With r2SCAN meta-GGA, we obtain for SnAuY in No. 186 a mean atomic volume of 23.5 Å³/atom. In experiments on it, the volume is 22.87 Å³/atom (diffraction).

With DFT (PBEsol), we obtain for Al2Ni2Cu3Ag in No. 25 a mean atomic volume of 12.3 Å³/atom.